First-principles data

| Compound | Symmetry | Case | Theory | Remark | Result | experiment |
|---|---|---|---|---|---|---|
| cobalt gallium oxide CoGaO3 | P63/mmc | - | r2SCAN | - | mass density 6.057 g cm⁻³; mean NN distance 1.912 Å; a-axis lattice constant 3.093 Å; c lattice constant 11.69 Å; average distance from the Co site to its 6 nearest neighbors 1.996 Å | - |
| Ag3Zn6Ga2BO12 | I222 | +1.5% biaxial strain in the (010) plane | r2SCAN | - | average volume per atom 12 Å³/atom | - |
| Zr8NiPdGa2 intermetallic | P422 | - | PBEsol | - | ΔH_f -0.4 eV per atom | - |
| CuMn2O4 | Fd-3m | spins parallel | PBEsol | - | DOS near E_F (about ±0.4 eV) 0.409 states/eV per atom; DOS spin polarization near E_F -84.07 %; max. atomic spin moment m_s 2.366 Bohr magnetons | - |
| Ta2Ag2C | R-3m | - | HSE06 | without LO-TO splitting | maximum zone-center phonon frequency (no LO-TO splitting) 703 1/cm | - |
| Pt3AgGa2 intermetallic | P4/mmm | - | PET-OMAD-S (machine-learned potential) | - | frequency of the lowest Γ-point optical mode (negative values denote imaginary frequencies) 41.20 1/cm | - |
| C10H8Cl2F2N2Pt | P-1 | at 0.5 GPa | LDA | - | m_e* 2.06 mₑ | - |
| Mo8Ni intermetallic | I4/mmm | - | PBEsol | - | DOS near E_F (about ±0.2 eV) 1.088 states/eV per atom; G_Hill 86.39 GPa; VRH Young's modulus 233.9 GPa; C11 373.1 GPa; C12 212.0 GPa; C13 206.4 GPa | - |
| C6F4I2 | P21/c | at 1.5 GPa | HSE06+D3 | - | a-axis lattice constant 7.793 Å; lattice constant b 5.868 Å; c lattice constant 8.747 Å; mass density 3.385 g cm⁻³; mean NN distance 1.464 Å; shortest center-to-vertex distance in the C coordination polyhedron 1.335 Å | C6F4I2 (P21/c): a = 6.219, b = 11.617, c = 5.788 Å (180 K, X-ray diffraction, on the paper's own axes) |
| CoPtCu5 intermetallic | R3m | +1.2% biaxial strain in the (0001) plane | PBEsol+DMFT | - | largest persistent d-electron local moment in the paramagnet 1.292 Bohr magnetons; maximum equal-time d-shell moment 1.784 Bohr magnetons; mass enhancement factor 3.148 | - |
| SrBaSe2O8 | P-3m1 | - | LDA | - | incompressibility 62 GPa | - |
| TiVHf2S8 | P-3m1 | - | rVV10 | without LO-TO splitting | maximum zone-center phonon frequency (no LO-TO splitting) 342 1/cm | - |